DFT results

Task: estimate the Boltzmann equation in PET-MAD, on a structure that the potential relaxed and DFT didn't result for IrP3O9 (P-1) (temperature: 300).
Answer: off-diagonal fraction κ$_{OD}$/κ$_{L}$ at 300 K (phonon Boltzmann transport, MLFF) 8.38 %, 4ph share of the total scattering rate of heat-carrying phonons at 300 K (phonon BTE with an ML potential) 22.5 %, Λ$_{50}$ at 300 K (phonon BTE, MLIP) 22.5 nm, κ$_{ph}$(300 K) along a from Boltzmann transport with a machine-learned force field 3.97 W m⁻¹ K⁻¹, MLIP-BTE κ$_{l}$ ∥ b at 300 K 3.37 W m⁻¹ K⁻¹ and lattice thermal conductivity along the c axis at 300 K (BTE, MLIP) 4.17 W m⁻¹ K⁻¹

Task: estimate the Boltzmann equation in PET-MAD, on a structure that the potential relaxed and DFT didn't result for AlO$_{3}$Rh (P2$_{1}$/m) (temperature: 300).
Answer: off-diagonal fraction κ$_{OD}$/κ$_{L}$ at 300 K (phonon Boltzmann transport, MLFF) 0.78 %, 4ph share of the total scattering rate of heat-carrying phonons at 300 K (phonon BTE with an ML potential) 5.1 %, Λ$_{50}$ at 300 K (phonon BTE, MLIP) 117.0 nm, κ$_{ph}$(300 K) along a from Boltzmann transport with a machine-learned force field 20.23 W m⁻¹ K⁻¹, MLIP-BTE κ$_{l}$ ∥ b at 300 K 50.59 W m⁻¹ K⁻¹ and lattice thermal conductivity along the c axis at 300 K (BTE, MLIP) 22.47 W m⁻¹ K⁻¹

Task: estimate the Boltzmann equation in PET-MAD, on a structure that the potential relaxed and DFT didn't result for Ga$_{2}$MgTe$_{4}$ (I$\bar{4}$) (temperature: 300).
Answer: off-diagonal fraction κ$_{OD}$/κ$_{L}$ at 300 K (phonon Boltzmann transport, MLFF) 1.00 %, 4ph share of the total scattering rate of heat-carrying phonons at 300 K (phonon BTE with an ML potential) 8.0 %, Λ$_{50}$ at 300 K (phonon BTE, MLIP) 88.3 nm, κ$_{ph}$(300 K) along a from Boltzmann transport with a machine-learned force field 4.16 W m⁻¹ K⁻¹, MLIP-BTE κ$_{l}$ ∥ b at 300 K 4.16 W m⁻¹ K⁻¹ and lattice thermal conductivity along the c axis at 300 K (BTE, MLIP) 5.90 W m⁻¹ K⁻¹

Q: What does Boltzmann equation in PET-MAD, on a structure that the potential relaxed and DFT didn't give for Ag2Ga2SeS3 (C2) (temperature: 300)?
A: The off-diagonal fraction κ$_{OD}$/κ$_{L}$ at 300 K (phonon Boltzmann transport, MLFF) is 19.55 %, the 4ph share of the total scattering rate of heat-carrying phonons at 300 K (phonon BTE with an ML potential) is 25.6 %, the Λ$_{50}$ at 300 K (phonon BTE, MLIP) is 4.8 nm, the κ$_{ph}$(300 K) along a from Boltzmann transport with a machine-learned force field is 0.69 W m⁻¹ K⁻¹, the MLIP-BTE κ$_{l}$ ∥ b at 300 K is 0.58 W m⁻¹ K⁻¹ and the lattice thermal conductivity along the c axis at 300 K (BTE, MLIP) is 0.67 W m⁻¹ K⁻¹.

Task: estimate the Boltzmann equation in PET-OMat, on a structure that the potential relaxed and DFT didn't result for Mg$_{3}$O$_{6}$Te (R$\bar{3}$) (temperature: 300, grain: 20).
Answer: off-diagonal fraction κ$_{OD}$/κ$_{L}$ at 300 K (phonon Boltzmann transport, MLFF) 9.95 %, 4ph share of the total scattering rate of heat-carrying phonons at 300 K (phonon BTE with an ML potential) 6.4 %, Λ$_{50}$ at 300 K (phonon BTE, MLIP) 31.3 nm, κ$_{ph}$(300 K) along a from Boltzmann transport with a machine-learned force field 6.22 W m⁻¹ K⁻¹, MLIP-BTE κ$_{l}$ ∥ b at 300 K 6.22 W m⁻¹ K⁻¹ and lattice thermal conductivity along the c axis at 300 K (BTE, MLIP) 6.23 W m⁻¹ K⁻¹

Q: What does Boltzmann equation in PET-MAD, on a structure that the potential relaxed and DFT didn't give for CaSc$_{2}$Te$_{4}$ (C2/m) (temperature: 300)?
A: The off-diagonal fraction κ$_{OD}$/κ$_{L}$ at 300 K (phonon Boltzmann transport, MLFF) is 3.83 %, the 4ph share of the total scattering rate of heat-carrying phonons at 300 K (phonon BTE with an ML potential) is 7.0 %, the Λ$_{50}$ at 300 K (phonon BTE, MLIP) is 31.1 nm, the κ$_{ph}$(300 K) along a from Boltzmann transport with a machine-learned force field is 1.80 W m⁻¹ K⁻¹, the MLIP-BTE κ$_{l}$ ∥ b at 300 K is 4.18 W m⁻¹ K⁻¹ and the lattice thermal conductivity along the c axis at 300 K (BTE, MLIP) is 3.05 W m⁻¹ K⁻¹.

Q: What does Boltzmann equation in PET-OMat, on a structure that the potential relaxed and DFT didn't give for FeMgMoO$_{8}$V (P2/m) (temperature: 300, grain: 50)?
A: The off-diagonal fraction κ$_{OD}$/κ$_{L}$ at 300 K (phonon Boltzmann transport, MLFF) is 7.40 %, the 4ph share of the total scattering rate of heat-carrying phonons at 300 K (phonon BTE with an ML potential) is 3.1 %, the Λ$_{50}$ at 300 K (phonon BTE, MLIP) is 28.3 nm, the κ$_{ph}$(300 K) along a from Boltzmann transport with a machine-learned force field is 4.49 W m⁻¹ K⁻¹, the MLIP-BTE κ$_{l}$ ∥ b at 300 K is 6.76 W m⁻¹ K⁻¹ and the lattice thermal conductivity along the c axis at 300 K (BTE, MLIP) is 5.46 W m⁻¹ K⁻¹.

Q: What does Boltzmann equation in PET-MAD, on a structure that the potential relaxed and DFT didn't give for Zn2GeS4 (I-4) (temperature: 300)?
A: The off-diagonal fraction κ$_{OD}$/κ$_{L}$ at 300 K (phonon Boltzmann transport, MLFF) is 0.73 %, the 4ph share of the total scattering rate of heat-carrying phonons at 300 K (phonon BTE with an ML potential) is 6.8 %, the Λ$_{50}$ at 300 K (phonon BTE, MLIP) is 135.4 nm, the κ$_{ph}$(300 K) along a from Boltzmann transport with a machine-learned force field is 10.82 W m⁻¹ K⁻¹, the MLIP-BTE κ$_{l}$ ∥ b at 300 K is 10.82 W m⁻¹ K⁻¹ and the lattice thermal conductivity along the c axis at 300 K (BTE, MLIP) is 10.54 W m⁻¹ K⁻¹.

In the lab, Mg2O4Si (Pnma) shows a thermal conductivity of 3 W/(m K) (forsterite, ceramic, approximate typical value) and a thermal conductivity of 5.03 W/(m K) (forsterite, 293 K).
Q: What does Boltzmann equation in PET-MAD, on a structure that the potential relaxed and DFT didn't give for Mg$_{2}$O$_{4}$Si (Pnma) (temperature: 300)?
A: The off-diagonal fraction κ$_{OD}$/κ$_{L}$ at 300 K (phonon Boltzmann transport, MLFF) is 5.02 %, the 4ph share of the total scattering rate of heat-carrying phonons at 300 K (phonon BTE with an ML potential) is 3.7 %, the Λ$_{50}$ at 300 K (phonon BTE, MLIP) is 27.2 nm, the κ$_{ph}$(300 K) along a from Boltzmann transport with a machine-learned force field is 12.59 W m⁻¹ K⁻¹, the MLIP-BTE κ$_{l}$ ∥ b at 300 K is 5.93 W m⁻¹ K⁻¹ and the lattice thermal conductivity along the c axis at 300 K (BTE, MLIP) is 11.20 W m⁻¹ K⁻¹.

Task: estimate the Boltzmann equation in PET-OMat, on a structure that the potential relaxed and DFT didn't result for GdNbO$_{4}$ (I4$_{1}$/a) (temperature: 300, grain: 20).
Answer: off-diagonal fraction κ$_{OD}$/κ$_{L}$ at 300 K (phonon Boltzmann transport, MLFF) 12.65 %, 4ph share of the total scattering rate of heat-carrying phonons at 300 K (phonon BTE with an ML potential) 6.0 %, Λ$_{50}$ at 300 K (phonon BTE, MLIP) 10.3 nm, κ$_{ph}$(300 K) along a from Boltzmann transport with a machine-learned force field 4.06 W m⁻¹ K⁻¹, MLIP-BTE κ$_{l}$ ∥ b at 300 K 4.06 W m⁻¹ K⁻¹ and lattice thermal conductivity along the c axis at 300 K (BTE, MLIP) 2.40 W m⁻¹ K⁻¹

In the lab, GaSe (P-6m2) shows a thermal conductivity of 16.2 W/(m K) (single crystal, in the basal plane, 300 K, read from curves of Guseinov & Rasulov 1966) and a thermal conductivity of 2 W/(m K) (single crystal, along c, 300 K, read from curves of Guseinov & Rasulov 1966).
Q: What does Boltzmann equation in PET-MAD, on a structure that the potential relaxed and DFT didn't give for GaSe (P63/mmc) (temperature: 300)?
A: The off-diagonal fraction κ$_{OD}$/κ$_{L}$ at 300 K (phonon Boltzmann transport, MLFF) is 0.00 %, the 4ph share of the total scattering rate of heat-carrying phonons at 300 K (phonon BTE with an ML potential) is 9.0 %, the Λ$_{50}$ at 300 K (phonon BTE, MLIP) is 173.8 nm, the κ$_{ph}$(300 K) along a from Boltzmann transport with a machine-learned force field is 31.55 W m⁻¹ K⁻¹, the MLIP-BTE κ$_{l}$ ∥ b at 300 K is 31.55 W m⁻¹ K⁻¹ and the lattice thermal conductivity along the c axis at 300 K (BTE, MLIP) is 1.75 W m⁻¹ K⁻¹.

Experiment gives Al2O3 (corundum, R-3c) a thermal conductivity of 0.3 W/(cm K) (in the basal plane, 298 K) and a thermal conductivity of 0.33 W/(cm K) (along c, 298 K).
Q: What does Boltzmann equation in PET-MAD, on a structure that the potential relaxed and DFT didn't give for Al$_{2}$O$_{3}$ (C2/m) (temperature: 300, grain: 20)?
A: The off-diagonal fraction κ$_{OD}$/κ$_{L}$ at 300 K (phonon Boltzmann transport, MLFF) is 1.22 %, the 4ph share of the total scattering rate of heat-carrying phonons at 300 K (phonon BTE with an ML potential) is 3.3 %, the Λ$_{50}$ at 300 K (phonon BTE, MLIP) is 44.1 nm, the κ$_{ph}$(300 K) along a from Boltzmann transport with a machine-learned force field is 25.62 W m⁻¹ K⁻¹, the MLIP-BTE κ$_{l}$ ∥ b at 300 K is 45.55 W m⁻¹ K⁻¹ and the lattice thermal conductivity along the c axis at 300 K (BTE, MLIP) is 36.68 W m⁻¹ K⁻¹.

When AgGaS2 (I-42d) is measured, the thermal conductivity is 1.5 W/(m K) (in the basal plane, 293 K) and the thermal conductivity is 1.4 W/(m K) (along c, 300 K).
Q: What does Boltzmann equation in PET-MAD, on a structure that the potential relaxed and DFT didn't give for AgGaS$_{2}$ (I$\bar{4}$2d) (temperature: 300)?
A: The off-diagonal fraction κ$_{OD}$/κ$_{L}$ at 300 K (phonon Boltzmann transport, MLFF) is 12.50 %, the 4ph share of the total scattering rate of heat-carrying phonons at 300 K (phonon BTE with an ML potential) is 26.6 %, the Λ$_{50}$ at 300 K (phonon BTE, MLIP) is 12.2 nm, the κ$_{ph}$(300 K) along a from Boltzmann transport with a machine-learned force field is 1.05 W m⁻¹ K⁻¹, the MLIP-BTE κ$_{l}$ ∥ b at 300 K is 1.05 W m⁻¹ K⁻¹ and the lattice thermal conductivity along the c axis at 300 K (BTE, MLIP) is 0.88 W m⁻¹ K⁻¹.

In experiments on MgSnO3 (phase not stated), the thermal conductivity is 0.0761 W/(cm K) (317.3 K, bulk density 5.18 g/cm3, water absorption 0.26%).
Q: What does Boltzmann equation in PET-OMAD, on a structure that the potential relaxed and DFT didn't give for ilmenite-type MgSnO3 (R-3) (temperature: 300)?
A: The off-diagonal fraction κ$_{OD}$/κ$_{L}$ at 300 K (phonon Boltzmann transport, MLFF) is 2.50 %, the 4ph share of the total scattering rate of heat-carrying phonons at 300 K (phonon BTE with an ML potential) is 3.8 %, the Λ$_{50}$ at 300 K (phonon BTE, MLIP) is 66.7 nm, the κ$_{ph}$(300 K) along a from Boltzmann transport with a machine-learned force field is 12.10 W m⁻¹ K⁻¹, the MLIP-BTE κ$_{l}$ ∥ b at 300 K is 12.10 W m⁻¹ K⁻¹ and the lattice thermal conductivity along the c axis at 300 K (BTE, MLIP) is 11.70 W m⁻¹ K⁻¹.

Task: estimate the Boltzmann equation in PET-MAD, on a structure that the potential relaxed and DFT didn't result for CaF$_{6}$Mg$_{2}$ (P$\bar{3}$1m) (temperature: 300).
Answer: off-diagonal fraction κ$_{OD}$/κ$_{L}$ at 300 K (phonon Boltzmann transport, MLFF) 5.90 %, 4ph share of the total scattering rate of heat-carrying phonons at 300 K (phonon BTE with an ML potential) 6.5 %, Λ$_{50}$ at 300 K (phonon BTE, MLIP) 17.7 nm, κ$_{ph}$(300 K) along a from Boltzmann transport with a machine-learned force field 9.25 W m⁻¹ K⁻¹, MLIP-BTE κ$_{l}$ ∥ b at 300 K 9.25 W m⁻¹ K⁻¹ and lattice thermal conductivity along the c axis at 300 K (BTE, MLIP) 6.38 W m⁻¹ K⁻¹

Q: What does Boltzmann equation in PET-MAD, on a structure that the potential relaxed and DFT didn't give for La$_{2}$O$_{7}$Sn$_{2}$ (Fd$\bar{3}$m) (temperature: 300, grain: 20)?
A: The off-diagonal fraction κ$_{OD}$/κ$_{L}$ at 300 K (phonon Boltzmann transport, MLFF) is 8.07 %, the 4ph share of the total scattering rate of heat-carrying phonons at 300 K (phonon BTE with an ML potential) is 9.5 %, the Λ$_{50}$ at 300 K (phonon BTE, MLIP) is 52.2 nm, the κ$_{ph}$(300 K) along a from Boltzmann transport with a machine-learned force field is 5.89 W m⁻¹ K⁻¹, the MLIP-BTE κ$_{l}$ ∥ b at 300 K is 5.89 W m⁻¹ K⁻¹ and the lattice thermal conductivity along the c axis at 300 K (BTE, MLIP) is 5.89 W m⁻¹ K⁻¹.

Q: What does Boltzmann equation in PET-MAD, on a structure that the potential relaxed and DFT didn't give for Te$_{4}$Zr (P2$_{1}$/m) (temperature: 300, grain: 50)?
A: The off-diagonal fraction κ$_{OD}$/κ$_{L}$ at 300 K (phonon Boltzmann transport, MLFF) is 3.92 %, the 4ph share of the total scattering rate of heat-carrying phonons at 300 K (phonon BTE with an ML potential) is 7.9 %, the Λ$_{50}$ at 300 K (phonon BTE, MLIP) is 24.3 nm, the κ$_{ph}$(300 K) along a from Boltzmann transport with a machine-learned force field is 0.92 W m⁻¹ K⁻¹, the MLIP-BTE κ$_{l}$ ∥ b at 300 K is 3.33 W m⁻¹ K⁻¹ and the lattice thermal conductivity along the c axis at 300 K (BTE, MLIP) is 0.19 W m⁻¹ K⁻¹.

When CMgO3 (R-3c) is measured, the thermal conductivity is 5.83 W/(m K) (magnesite, polycrystal, 298 K) and the thermal conductivity is 5.83 W/(m K) (magnesite).
Q: What does Boltzmann equation in PET-OMat, on a structure that the potential relaxed and DFT didn't give for CMgO$_{3}$ (R$\bar{3}$c) (temperature: 300)?
A: The off-diagonal fraction κ$_{OD}$/κ$_{L}$ at 300 K (phonon Boltzmann transport, MLFF) is 2.74 %, the 4ph share of the total scattering rate of heat-carrying phonons at 300 K (phonon BTE with an ML potential) is 12.9 %, the Λ$_{50}$ at 300 K (phonon BTE, MLIP) is 17.9 nm, the κ$_{ph}$(300 K) along a from Boltzmann transport with a machine-learned force field is 14.72 W m⁻¹ K⁻¹, the MLIP-BTE κ$_{l}$ ∥ b at 300 K is 14.72 W m⁻¹ K⁻¹ and the lattice thermal conductivity along the c axis at 300 K (BTE, MLIP) is 14.86 W m⁻¹ K⁻¹.

Measurements on CdGeP2 (I-42d) find a thermal conductivity of 11 W/(m K) (298 K) and a thermal conductivity of 11 W/(m K) (chalcopyrite, 300 K).
Task: estimate the Boltzmann equation in PET-MAD, on a structure that the potential relaxed and DFT didn't result for CdGeP2 (I-42d) (temperature: 300).
Answer: off-diagonal fraction κ$_{OD}$/κ$_{L}$ at 300 K (phonon Boltzmann transport, MLFF) 0.87 %, 4ph share of the total scattering rate of heat-carrying phonons at 300 K (phonon BTE with an ML potential) 11.9 %, Λ$_{50}$ at 300 K (phonon BTE, MLIP) 317.7 nm, κ$_{ph}$(300 K) along a from Boltzmann transport with a machine-learned force field 13.19 W m⁻¹ K⁻¹, MLIP-BTE κ$_{l}$ ∥ b at 300 K 13.19 W m⁻¹ K⁻¹ and lattice thermal conductivity along the c axis at 300 K (BTE, MLIP) 12.68 W m⁻¹ K⁻¹

In experiments on CuGaTe2 (I-42d), the thermal conductivity is 0.064 W/(cm K) (chalcopyrite).
Task: estimate the Boltzmann equation in PET-MAD, on a structure that the potential relaxed and DFT didn't result for CuGaTe$_{2}$ (I$\bar{4}$2d) (temperature: 300).
Answer: off-diagonal fraction κ$_{OD}$/κ$_{L}$ at 300 K (phonon Boltzmann transport, MLFF) 1.13 %, 4ph share of the total scattering rate of heat-carrying phonons at 300 K (phonon BTE with an ML potential) 15.8 %, Λ$_{50}$ at 300 K (phonon BTE, MLIP) 190.0 nm, κ$_{ph}$(300 K) along a from Boltzmann transport with a machine-learned force field 12.19 W m⁻¹ K⁻¹, MLIP-BTE κ$_{l}$ ∥ b at 300 K 12.19 W m⁻¹ K⁻¹ and lattice thermal conductivity along the c axis at 300 K (BTE, MLIP) 11.94 W m⁻¹ K⁻¹

Task: estimate the Boltzmann equation in PET-MAD, on a structure that the potential relaxed and DFT didn't result for O$_{3}$SiSr (R$\bar{3}$m) (temperature: 300).
Answer: off-diagonal fraction κ$_{OD}$/κ$_{L}$ at 300 K (phonon Boltzmann transport, MLFF) 8.25 %, 4ph share of the total scattering rate of heat-carrying phonons at 300 K (phonon BTE with an ML potential) 7.2 %, Λ$_{50}$ at 300 K (phonon BTE, MLIP) 11.3 nm, κ$_{ph}$(300 K) along a from Boltzmann transport with a machine-learned force field 5.93 W m⁻¹ K⁻¹, MLIP-BTE κ$_{l}$ ∥ b at 300 K 5.93 W m⁻¹ K⁻¹ and lattice thermal conductivity along the c axis at 300 K (BTE, MLIP) 6.99 W m⁻¹ K⁻¹

Task: estimate the Boltzmann equation in PET-MAD, on a structure that the potential relaxed and DFT didn't result for SrZnOSe (P63mc) (temperature: 300).
Answer: off-diagonal fraction κ$_{OD}$/κ$_{L}$ at 300 K (phonon Boltzmann transport, MLFF) 1.42 %, 4ph share of the total scattering rate of heat-carrying phonons at 300 K (phonon BTE with an ML potential) 9.2 %, Λ$_{50}$ at 300 K (phonon BTE, MLIP) 19.5 nm, κ$_{ph}$(300 K) along a from Boltzmann transport with a machine-learned force field 5.95 W m⁻¹ K⁻¹, MLIP-BTE κ$_{l}$ ∥ b at 300 K 5.95 W m⁻¹ K⁻¹ and lattice thermal conductivity along the c axis at 300 K (BTE, MLIP) 3.54 W m⁻¹ K⁻¹

Q: What does Boltzmann equation in PET-MAD, on a structure that the potential relaxed and DFT didn't give for BiLi$_{3}$S$_{3}$ (R$\bar{3}$) (temperature: 300)?
A: The off-diagonal fraction κ$_{OD}$/κ$_{L}$ at 300 K (phonon Boltzmann transport, MLFF) is 16.00 %, the 4ph share of the total scattering rate of heat-carrying phonons at 300 K (phonon BTE with an ML potential) is 9.0 %, the Λ$_{50}$ at 300 K (phonon BTE, MLIP) is 20.4 nm, the κ$_{ph}$(300 K) along a from Boltzmann transport with a machine-learned force field is 1.73 W m⁻¹ K⁻¹, the MLIP-BTE κ$_{l}$ ∥ b at 300 K is 1.73 W m⁻¹ K⁻¹ and the lattice thermal conductivity along the c axis at 300 K (BTE, MLIP) is 1.72 W m⁻¹ K⁻¹.

Q: What does Boltzmann equation in PET-MAD, on a structure that the potential relaxed and DFT didn't give for BaMg$_{2}$O$_{7}$Si$_{2}$ (C2/c) (temperature: 300)?
A: The off-diagonal fraction κ$_{OD}$/κ$_{L}$ at 300 K (phonon Boltzmann transport, MLFF) is 34.58 %, the 4ph share of the total scattering rate of heat-carrying phonons at 300 K (phonon BTE with an ML potential) is 7.3 %, the Λ$_{50}$ at 300 K (phonon BTE, MLIP) is 23.3 nm, the κ$_{ph}$(300 K) along a from Boltzmann transport with a machine-learned force field is 1.52 W m⁻¹ K⁻¹, the MLIP-BTE κ$_{l}$ ∥ b at 300 K is 2.07 W m⁻¹ K⁻¹ and the lattice thermal conductivity along the c axis at 300 K (BTE, MLIP) is 2.17 W m⁻¹ K⁻¹.